DFT results

HSE06 run on Al2AsGaP2 (space group P3m1, #156) finished: calculated widest gap near the Fermi level = 1.910 eV, calculated gap between filled and empty levels = 1.910 eV
r²SCAN run on AsGa3Sb2 (space group I-4m2, #119), neutral interstitial F (F(i)), calculated in a cell of 30 atoms finished: calculated widest gap near the Fermi level = 0.254 eV, calculated gap between filled and empty levels = 0.000 eV
revPBE run on magnesium zinc oxide MgZnO2 (space group R3m, #160), biaxial ε∥ = +3% in (0001) ∥ {111}_cubic finished: calculated widest gap near the Fermi level = 1.785 eV, calculated gap between filled and empty levels = 1.785 eV [measured: Mg0.5Zn0.5O (alloy): band gap = 4.5 eV (film, metastable solid solution)]
PBEsol run on MgO6Sb2 (space group P4_2/mnm, #136), neutral Sb vacancy (V(Sb)), calculated in a cell of 36 atoms finished: calculated widest gap near the Fermi level = 1.054 eV, calculated gap between filled and empty levels = 0.000 eV [measured: undoped MgO6Sb2 (P42/mnm): band gap = 4.05 eV (powder, UV-vis diffuse reflectance)]
r²SCAN run on calcium germanide Ca2Ge (space group I4/mmm, #139), with +1.5% equibiaxial strain applied parallel to (001) finished: calculated widest gap near the Fermi level = 0.806 eV, calculated gap between filled and empty levels = 0.806 eV
HSE06@PBE run on Zn3S2Se (space group P3m1), Cd substituting for Zn (site 6 of 6), 1 in 18 finished: calculated widest gap near the Fermi level = 2.398 eV, calculated gap between filled and empty levels = 2.398 eV
PBE+D3(BJ) run on gallium aluminum phosphide GaAl5P6 (space group Pm, #6), neutral P vacancy (V(P)) (site 6 of 6), calculated in a cell of 24 atoms finished: calculated widest gap near the Fermi level = 0.558 eV, calculated gap between filled and empty levels = 0.000 eV
PBEsol run on 21R-SiC (space group R3m), Ga substituting for Si (site 1 of 7), 4.76% Ga finished: calculated widest gap near the Fermi level = 1.305 eV, calculated gap between filled and empty levels = 0.000 eV [measured: undoped SiC (21R, R3m): band gap = 2.86 eV (4.2 K, indirect, exciton gap (exciton binding energy not added))]
PBE+D3(BJ) run on GeO4Si (space group Cmmm, #65) finished: calculated widest gap near the Fermi level = 3.099 eV, calculated gap between filled and empty levels = 3.099 eV
rVV10 run on epsilon-MoO3, N-on-O substitution (N(O)) (site 2 of 3), 1/24 substitution finished: calculated widest gap near the Fermi level = 0.845 eV, calculated gap between filled and empty levels = 0.845 eV [measured: undoped MoO3 (orthorhombic alpha-MoO3, Pnma): band gap = 3.2 eV]
HSE06@PBE run on O8SiZr3 (space group P-43m, #215), neutral Zr vacancy (V(Zr)), calculated in a cell of 48 atoms finished: calculated widest gap near the Fermi level = 3.548 eV, calculated gap between filled and empty levels = 1.754 eV, net spin moment of the cell = 4 μB, largest spin moment on one atom = 0.413 μB
HSE06@PBE run on Ga5AlN6 (space group P3m1) finished: calculated widest gap near the Fermi level = 3.492 eV, calculated gap between filled and empty levels = 3.492 eV
r²SCAN run on cubic Li2S, neutral Li vacancy (V(Li)), calculated in a cell of 48 atoms finished: calculated widest gap near the Fermi level = 3.948 eV, calculated gap between filled and empty levels = 0.000 eV
LAK run on lead zirconium titanium oxide Pb2ZrTiO6 (space group I4mm, #107), F-on-O substitution (F(O)) (site 2 of 3), dopant: F, 16.7% finished: calculated widest gap near the Fermi level = 2.987 eV, calculated gap between filled and empty levels = 0.000 eV
HSE06 run on SnSi5C6 (space group P3m1) finished: calculated widest gap near the Fermi level = 1.567 eV, calculated gap between filled and empty levels = 1.567 eV
LDA run on w-AlN, In-on-Al substitution (In(Al)), 1/18 substitution finished: calculated widest gap near the Fermi level = 3.754 eV, calculated gap between filled and empty levels = 3.754 eV [measured: undoped AlN (adamantine, P63mc): band gap = 6.2 eV (300 K)]
r2SCAN+D4 run on Cl9Cs3P2 (space group P-3m1, #164), As-on-P substitution (As(P)), 1/4 substitution finished: calculated widest gap near the Fermi level = 2.376 eV, calculated gap between filled and empty levels = 2.376 eV
PBE run on CsH4LiO5S (space group Cm, #8) finished: calculated widest gap near the Fermi level = 4.490 eV, calculated gap between filled and empty levels = 4.490 eV
HSE06@PBE run on BGaNP (space group P-6m2, #187), C-on-N substitution (C(N)), 1/9 substitution finished: calculated widest gap near the Fermi level = 0.651 eV, calculated gap between filled and empty levels = 0.651 eV, net spin moment of the cell = 1 μB, largest spin moment on one atom = 0.217 μB
HSE06@PBE run on Ge3Si3N8 (space group Pm), C substituting for N (site 1 of 8), 6.25% C (remark: doubtful) finished: calculated widest gap near the Fermi level = 1.833 eV
PBE0 run on AlAs5Ga5P (space group Pm, #6) finished: calculated widest gap near the Fermi level = 2.108 eV, calculated gap between filled and empty levels = 2.108 eV
r²SCAN run on tetragonal InLiO2 finished: calculated widest gap near the Fermi level = 2.566 eV, calculated gap between filled and empty levels = 2.566 eV [measured: optical gap = 4.0 eV (from a Tauc plot, at an unstated temperature, by diffuse reflectance, on a powder)]
PBE0 run on sodium platinum carbide Na2PtC2 (space group P-3m1, #164) finished: calculated widest gap near the Fermi level = 1.694 eV, calculated gap between filled and empty levels = 1.694 eV
PBE+D3(BJ) run on Na6S2O8FCl (space group Fm-3m), Pb substituting for Na, 1 in 12 (remark: doubtful) finished: calculated widest gap near the Fermi level = 3.696 eV
AM05 run on Ge3N8Si2Sn (space group Pm, #6) finished: calculated widest gap near the Fermi level = 1.964 eV, calculated gap between filled and empty levels = 1.964 eV
PBEsol run on cadmium zinc telluride Cd4ZnTe5 (space group Cm, #8), neutral Te vacancy (V(Te)) (site 1 of 5), calculated in a cell of 30 atoms finished: calculated widest gap near the Fermi level = 0.784 eV, calculated gap between filled and empty levels = 0.784 eV [measured: Cd0.8Zn0.2Te (alloy, F-43m): optical gap = 1.57 eV (300 K, transmission cut-on energy, optical transmission)]
HSE06 run on calcium tin hydride Ca3SnH2 (space group Cmcm, #63) finished: calculated widest gap near the Fermi level = 0.544 eV, calculated gap between filled and empty levels = 0.544 eV
r²SCAN run on BrMoP, two-dimensional crystal finished: calculated widest gap near the Fermi level = 0.344 eV, calculated gap between filled and empty levels = 0.344 eV
HSE06@PBE run on rutile GeO2 (space group P4_2/mnm, #136), neutral O vacancy (V(O)), calculated in a cell of 48 atoms finished: calculated widest gap near the Fermi level = 2.539 eV, calculated gap between filled and empty levels = 2.539 eV [measured: undoped GeO2 (rutile, P42/mnm): band gap = 4.68 eV]
PBEsol run on hafnium zirconium titanium oxide Hf2ZrTiO8 (space group I-42m, #121), neutral Hf vacancy (V(Hf)), calculated in a cell of 24 atoms finished: calculated widest gap near the Fermi level = 3.145 eV, calculated gap between filled and empty levels = 3.145 eV
HSE06 run on scandium indium nitride ScInN2 (space group P-3m1, #164), neutral Sc vacancy (V(Sc)) (site 1 of 2), calculated in a cell of 36 atoms finished: calculated widest gap near the Fermi level = 1.766 eV, calculated gap between filled and empty levels = 0.000 eV, largest spin moment on one atom = 0.267 μB
HSE06 run on cubic Na2O4W finished: calculated widest gap near the Fermi level = 6.753 eV, calculated gap between filled and empty levels = 6.753 eV